First-principles data

In2AlN3 (P-3m1) (-2.4% biaxial strain in the (0001) plane) was studied in SCAN, where its strain energy per atom equals 23.13 meV/atom and its average in-plane normal stress (+ tensile, − compressive) equals -13.35 GPa. Within r2SCANh, MgSO4 (Pmn21) (remark: doubtful: it includes the strain energy of another functional's geometry) is found to have a relative total energy (Cmcm phase taken as zero) of 29.81 meV/atom. When InN (F-43m) is measured, the highest zone-centre phonon is 457 cm⁻¹ (film, Raman scattering). Within MACE-MPA-0 (machine-learned potential), rock-salt InN (remark: without LO-TO splitting) is found to have a highest phonon wavenumber at q = 0 (without LO–TO splitting) of 212 1/cm. Within r2SCAN+D3(BJ), 1T-TiS2 (P-3m1) (+1.2% shear strain between [1-100] and [11-20]) is found to have an avg. NN distance r$_{NN}$ of 2.410 Å, a shortest S–neighbor distance in the first coordination shell of 2.410 Å and a longest S–X distance (X = first-shell neighbor) of 2.421 Å. Within DFT-r2SCAN, Cd$_{2}$Sn$_{2}$AsBiSb$_{2}$ (C2) (same cell size and shape as Zn$_{2}$Sn$_{2}$AsBiSb$_{2}$) is found to have a calculated band-gap energy of 0.00 eV. Be2Zn3CdSe4Te2 (P1) was studied in DFT-r2SCAN, where its mean electronic dielectric constant ε$_{∞}$ equals 6.675 and its n$_{∞}$ (orientational average) equals 2.583. As measured, unstrained MnB (Pnma) has a saturation moment per atom of 0.9153 μB (polycrystal, 96.2% dense, 5 K, SQUID magnetometry). Within TM, FeB-type MnB (ε$_{biax}$ = +1% in the (100) plane) is found to have a net magnetization of 0.96 μB per atom. Within PBEsol on HSE06 bands + spin-orbit coupling, HP3-SiS$_{2}$ is found to have a 300 K electron mobility averaged over x, y and z of 130.9 cm²/Vs, a basal-plane component of the electron mobility tensor at room temperature of 119.1 cm²/Vs, a μ$_{n}$ (∥ c, T = 300 K) of 154.6 cm²/Vs, an orientation-averaged mobility of holes at room temperature of 23.54 cm²/Vs, a hole mobility within the (001) plane at room temperature of 23.69 cm²/Vs and a 300 K hole mobility along the crystallographic c axis of 23.25 cm²/Vs. Within DFT-PBEsol, Ti$_{4}$C$_{2}$GeCd (P$\bar{6}$m2) is found to have a bulk modulus of 145 GPa. SrTaN$_{2}$ (R$\bar{3}$m) (same cell size and shape as CaTaN$_{2}$) was studied in HISS, where its lowest zone-center optical phonon frequency (negative if imaginary) equals 149.1 1/cm. CuMoF6 (R-3) was studied in DFT-r2SCAN, where its ρ$_{calc}$ equals 4.458 g/cm^3, its avg. NN distance r$_{NN}$ equals 1.946 Å, its unit-cell edge length c equals 14.12 Å and its mean bond length between the Cu site and its 6 nearest neighbours equals 2.060 Å. Within DFT-r2SCAN, Sn$_{4}$PbGeS$_{2}$Te$_{4}$ (Cm) is found to have an elastic Debye temperature θ$_{D}$ of 177.0 K. SrMgPt$_{2}$Al (I$\bar{4}$m2) was studied in optPBE-vdW, where its electronic DOS in a window of about ±0.2 eV centered on the Fermi energy equals 0.421 states/eV per atom. MoRuNi$_{2}$ (I4/mmm) was studied in WC, where its mean atomic volume equals 12.4 Å^3/atom. SnZn4Te5 (Imm2) was studied in MACE-MPA-0 (machine-learned potential), where its mean atomic volume equals 32.8 Å^3/atom. Within SevenNet-l3i5 (machine-learned potential), Nb$_{2}$W$_{2}$CN (I$\bar{4}$m2) is found to have a lowest zone-center optical phonon frequency (negative if imaginary) of 45.77 1/cm. NbIO$_{4}$F$_{2}$ (P1) was studied in r2SCAN+D3(BJ), where its ε$_{s}$ equals 11.1. Within DFT-PBEsol, La$_{2}$GaZn$_{2}$Ge (P$\bar{6}$m2) is found to have a resistivity–mean free path product in the basal plane of 11.62 10⁻¹⁶ Ω m², a bulk resistivity × MFP, c direction of 30.19 10⁻¹⁶ Ω m², a Voigt-Reuss-Hill Poisson ratio ν$_{VRH}$ of 0.257, a longitudinal wave velocity of the polycrystalline aggregate of 4.311 km s⁻¹, a v$_{t}$ (polycrystal) of 2.467 km s⁻¹ and an elastic Debye temperature θ$_{D}$ of 288.6 K. Within DFT-r2SCAN, Ni$_{2}$As (Fm$\bar{3}$m) is found to have an electronic DOS in a window of about ±0.2 eV centered on the Fermi energy of 0.848 states/eV per atom, a mean Fermi speed of 4.458 10⁵ m/s, a polarization-averaged intraband plasma energy of 6.303 eV and an orientationally averaged ρλ figure of merit of 6.403 10⁻¹⁶ Ω m². Within r2SCAN+D3(BJ), HSbS$_{2}$ (C2/m) (ε$_{biax}$ = +2.4% in the (010) plane) is found to have an a-axis length of 14.93 Å, a b-axis lattice constant of 3.879 Å, a unit-cell edge length c of 6.077 Å, a ρ$_{calc}$ of 3.546 g/cm^3, an avg. NN distance r$_{NN}$ of 1.888 Å and a shortest H–neighbor distance in the first coordination shell of 1.351 Å. Measurements on TaS2 (Fmm2) find a volume of 35.06 Å³/atom (diffraction). Within rVV10, 3R-TaS$_{2}$ (R3m) is found to have a mean atomic volume of 20.0 Å^3/atom. In$_{2}$BiSbS$_{2}$ (Cm) (-2% [010] uniaxial strain) was studied in HSE06+D3(BJ), where its lowest zone-center optical phonon frequency (negative if imaginary) equals 46.41 1/cm. ZrMo2SiC4 (P3m1) (+1% biaxial strain in the (10-10) plane) was studied in r2SCAN-L, where its electronic DOS in a window of about ±0.2 eV centered on the Fermi energy equals 0.339 states/eV per atom. Pb$_{5}$Hg$_{2}$S$_{6}$Se (Imm2) was studied in DFT-HSE06, where its calculated band-gap energy equals 1.27 eV.